formula; symmetry; case; functional; mean atomic volume [Å³/atom]; measured
GaCuGeS₃; P1; nonmagnetic calculation; r2SCAN; 21.9; -
In₂₀Bi₁₂PoSe₄₇; P1; -; HSEsol; 28.7; -
MnPt5Ga; P4/mmm; -; r2SCAN; 15.7; -
Hf6CN2; C2/m; -; r2SCAN; 15.8; -
MnAsSe3; C2/m; -; r²SCAN+rVV10; 24.6; -
Au2Be; I4/mmm; -; r2SCAN; 14.3; -
ordered Hf₀.₂₅Ti₀.₇₅; P6₃/mmc; -; PBEsol; 18.0; -
CdS₂O₆F₂; P-3; -; r²SCAN+rVV10; 14.2; -
Zn₂SrO₃; Cmc2₁; -; r²SCAN+rVV10; 14.0; -
Ti₁₆C₅N₃; R-3m; -; r2SCAN; 13.0; -
Si₃As₄; I-42m; -; r²SCAN+rVV10; 21.6; -
Ir; Pm-3m; nonmagnetic calculation; r2SCAN; 14.5; Ir (Fm-3m): volume 14.15 Å³/atom (diffraction)
CaZr2Ir2; I4/mmm; -; r2SCAN; 19.9; -
Pd₁₅CoSe₃₂; P-1; -; r2SCAN; 20.9; -
Cu₉Ni₂La₃; Immm; -; r2SCAN; 16.4; -
La4YTe7; Cm; -; r²SCAN+rVV10; 35.4; -